crystal, symmetry, case, method, remark, result, lab value
KGaGeO4, P63, -, DFT-PBEsol, -, lowest Γ-point phonon frequency excluding acoustic modes (imaginary reported as negative) -71.90 cm^-1; direction-averaged optical dielectric constant 2.908; polarization-averaged long-wavelength refractive index 1.705; n_e − n_o -0.016, -
delta′-LiAl3, -, -, DFT-PBEsol, -, N(E) within ~0.2 eV of E_F 0.321 states/eV per atom; avg. Fermi velocity v_F 11.58 10⁵ m/s; unscreened plasma energy averaged over polarisation directions 8.694 eV; direction-averaged ρλ 8.071 10⁻¹⁶ Ω m², -
ordered Hf0.5Zr0.5O2, Pmmn, "-3% biaxial strain in (001), no Poisson relaxation", DFT-PBEsol, -, "calculated direct gap E_g,dir 4.368 eV", -
TaW2N3, R32, "biaxial ε_∥ = +2%, (0001) plane", DFT-r2SCAN, -, mean atomic volume 10.7 Å3/atom, -
Ti3Sn, Pm-3m, -, MS2, -, ΔE_f -0.34 eV atom⁻¹, -
ordered AlP0.5Sb0.5, P3m1, -2% uniaxial strain parallel to [11-20], DFT-PBEsol, doubtful: the gap is so narrow that the bands may be crossed or inverted, "calculated direct gap E_g,dir 0.138 eV", -
Sm3Co7C2, P63/mmc, -, DFT-PBE, -, ΔE_f -0.15 eV atom⁻¹, -
NaCsGeCl6, F-43m, -, vdW-DF-cx, -, calculated bandgap 1.46 eV, -
Mo3SnS4Se4, Pmm2, "-2.25% biaxial strain in (010), no Poisson relaxation", DFT (LDA), -, N(E) within ~0.4 eV of E_F 0.247 states/eV per atom, -
Mg4SnSiO8, I-4, -, MACE-MPA-0 (machine-learned potential), -, mean atomic volume 12.9 Å3/atom, -
FeZn3C4, Immm, at 8 GPa, DFT-PBE, -, mean atomic volume 9.7 Å3/atom, -
β-indium monoselenide, P63/mmc, -, MACE-MPA-0+D3(BJ) (machine-learned potential), -, ΔE_f -0.51 eV atom⁻¹, InSe (R3m): formation enthalpy -118 kJ/mol (at 298 K)
Li3Bi, P63/mmc, +1.6% uniaxial strain along [11-20], DFT-PBEsol, without LO-TO splitting, highest Γ-point phonon frequency 405 cm^-1, -
FeCo6Pt, P4/mmm, "+1.5% biaxial strain in (110), no Poisson relaxation", DFT-PBE, -, calculated bandgap 0.00 eV, -
Sr3Ru2O5Br2, I4/mmm, -, DFT-PBEsol, -, mean atomic volume 16.7 Å3/atom, -
InGaS3, R3c, "biaxial ε_∥ = +3%, (0001) plane", SevenNet-l3i5+D3(BJ) (machine-learned potential), -, strain-induced change in total energy 18.26 meV atom⁻¹; average of the two in-plane principal stresses (tension taken as positive) 4.553 GPa, -
ZrTaB2, P4/mmm, -, r2SCAN+rVV10, -, N(E) within ~0.2 eV of E_F 0.303 states/eV per atom; avg. Fermi velocity v_F 8.143 10⁵ m/s, -
AuCuSn2, P-6m2, "biaxial ε_∥ = -0.8%, (0001) plane", DFT-PBE, -, N(E) within ~0.2 eV of E_F 0.359 states/eV per atom; strain-induced change in total energy 1.194 meV atom⁻¹; average of the two in-plane principal stresses (tension taken as positive) -1.077 GPa, -
Hf4TiSi5, Immm, -, LAK, doubtful: it includes the strain energy of another functional's geometry, ΔE_f -0.46 eV atom⁻¹, -
rutile magnesium fluoride, -, -, DFT-r2SCAN, -, calculated bandgap 8.07 eV, band gap 12.0 eV
tungsten ditelluride (WTe2), -, "atomically thin sheet, +0.8% in-plane biaxial strain", DFT-PBE, -, E_vac − E_VBM 4.73 eV, -
Mg3Al2O6, R3m, -, PBE+D3, -, electron band mass 0.35 m_e, -
Sr2HfPbO6, Fm-3m, at 5 GPa, GW (G0W0@PBEsol), -, "calculated direct gap E_g,dir 4.220 eV", -
Mg2SnGeO6, R3, "biaxial ε_∥ = +0.5%, (0001) plane", DFT-PBE, -, electron band mass 0.30 m_e, -